Computed values

EAM (force field) predicts that tetragonal PdTiZr (I4mm, #107) (remark: doubtful: it relaxed to a cell whose proportions differ from the given one's by over 8%; without LO-TO splitting) has a maximum zone-center phonon frequency (no LO-TO splitting) of 222 cm-1.

vdW-DF3-opt2 predicts that cubic V3Zn (Pm-3n, #223) (remark: without LO-TO splitting) has a maximum zone-center phonon frequency (no LO-TO splitting) of 269 cm-1.

HSE06 predicts that MgZn3Se2Te2 (P3m1) (at 6 GPa) (remark: without LO-TO splitting) has a maximum zone-center phonon frequency (no LO-TO splitting) of 349 cm-1.

CHGNet 0.3.0+D3(BJ) (machine-learned potential) gives rhombohedral As2Te3 (uniaxially strained by -4.5% along [0001], zero transverse strain) (remark: without LO-TO splitting) a maximum zone-center phonon frequency (no LO-TO splitting) of 145 cm-1. Measurements on unstrained As2Te3 (R-3m) find a highest zone-centre phonon of 198.3 cm⁻¹ (powder, 295 K, Raman scattering).

PET-OMat-S (machine-learned potential) gives tetragonal Li2Ta3 (I4/mmm, #139) (remark: without LO-TO splitting) a maximum zone-center phonon frequency (no LO-TO splitting) of 381 cm-1.

optB88-vdW gives rhombohedral ordered IrAsTe0.25Se0.75 (R3, #146) (remark: without LO-TO splitting) a maximum zone-center phonon frequency (no LO-TO splitting) of 261 cm-1.

PET-OMAD-S (machine-learned potential) gives orthorhombic PdSb2 (Pnnm, #58) (remark: without LO-TO splitting) a maximum zone-center phonon frequency (no LO-TO splitting) of 205 cm-1.

PBEsol gives triclinic Au2S3SeSiSr (P1, #1) (remark: without LO-TO splitting) a maximum zone-center phonon frequency (no LO-TO splitting) of 497 cm-1.

HISS gives orthorhombic F3KLi2 (Immm, #71) (+0.8% biaxial strain parallel to (010)) (remark: without LO-TO splitting) a maximum zone-center phonon frequency (no LO-TO splitting) of 470 cm-1.

PBEsol predicts that tetragonal InMnP (P4/nmm, #129) (remark: without LO-TO splitting) has a maximum zone-center phonon frequency (no LO-TO splitting) of 362 cm-1.

PET-MAD-S 1.6 (machine-learned potential) predicts that rhombohedral I2NaTl (R3m, #160) (remark: without LO-TO splitting) has a maximum zone-center phonon frequency (no LO-TO splitting) of 121 cm-1.

PBEsol predicts that monoclinic ordered SnS0.5Se1.5 (C2, #5) (remark: without LO-TO splitting) has a maximum zone-center phonon frequency (no LO-TO splitting) of 321 cm-1.

HSE06 predicts that rhombohedral ordered Rb2Se0.5Te0.5 (R-3m, #166) (remark: without LO-TO splitting) has a maximum zone-center phonon frequency (no LO-TO splitting) of 101 cm-1.

PBEsol gives orthorhombic C4V3W (Amm2, #38) (at the lattice parameters of WSi3C4) (remark: without LO-TO splitting) a maximum zone-center phonon frequency (no LO-TO splitting) of 738 cm-1.

HSE06 predicts that orthorhombic Bi4O4Se3 (Amm2, #38) (remark: without LO-TO splitting) has a maximum zone-center phonon frequency (no LO-TO splitting) of 430 cm-1.

PBEsol gives monoclinic ordered YAgSe1.5S0.5 (Cm, #8) (at 2 GPa) (remark: without LO-TO splitting) a maximum zone-center phonon frequency (no LO-TO splitting) of 287 cm-1.

PBEsol predicts that trigonal MgSe3Zn2 (P3m1, #156) (remark: without LO-TO splitting) has a maximum zone-center phonon frequency (no LO-TO splitting) of 309 cm-1.

PBEsol predicts that Mg2Zn2STe3 (Pmm2) (+1% uniaxial strain along [100]) (remark: without LO-TO splitting) has a maximum zone-center phonon frequency (no LO-TO splitting) of 336 cm-1.

PET-MAD-S 1.6 (machine-learned potential) predicts that trigonal AlAs3B2 (P3m1, #156) (remark: without LO-TO splitting) has a maximum zone-center phonon frequency (no LO-TO splitting) of 666 cm-1.

r2SCAN+rVV10 gives rhombohedral Pb3Se5Zn2 (R3m, #160) (+1% biaxial strain parallel to (0001)) (remark: without LO-TO splitting) a maximum zone-center phonon frequency (no LO-TO splitting) of 241 cm-1.

PET-OMAD-S+D3(BJ) (machine-learned potential) predicts that BiAlTe3 (P21/m) (remark: without LO-TO splitting) has a maximum zone-center phonon frequency (no LO-TO splitting) of 385 cm-1.

PBEsol predicts that hexagonal Hf5O6Zr (P-6, #174) (remark: without LO-TO splitting) has a maximum zone-center phonon frequency (no LO-TO splitting) of 550 cm-1.

SevenNet-0 (machine-learned potential) predicts that tetragonal AsLaPRh2 (I4mm, #107) (remark: doubtful: it relaxed to a cell whose proportions differ from the given one's by over 8%; without LO-TO splitting) has a maximum zone-center phonon frequency (no LO-TO splitting) of 288 cm-1.

vdW-DF-cx predicts that tetragonal ordered Cd0.25Hg0.25Zn0.5S (P-42m, #111) (remark: without LO-TO splitting) has a maximum zone-center phonon frequency (no LO-TO splitting) of 305 cm-1.